{"formula": "GeSn2N4", "sg": "P2_1/m, No. 11", "xc": "GGA-PBEsol", "E_f [eV per atom]": 0.2}
{"formula": "delta′-NbN", "sg": "P63/mmc", "xc": "GGA-PBEsol", "D(E) averaged from about 0.2 eV below to about 0.2 eV above E_F [states/eV per atom]": 0.310, "mean magnitude of the group velocity on the Fermi surface [10⁵ m/s]": 4.187, "Hill-averaged shear modulus G_H [GPa]": 190.7, "Young's modulus E in the Hill approximation [GPa]": 480.0, "elastic stiffness constant C11 [GPa]": 491.0, "elastic stiffness constant C12 [GPa]": 274.4, "measured": "NbN (hexagonal epsilon, P63/mmc): shear modulus = 201 GPa (ceramic, 300 K, ultrasonic measurements); NbN (ε, hexagonal, P63/mmc): Young's modulus = 480 GPa"}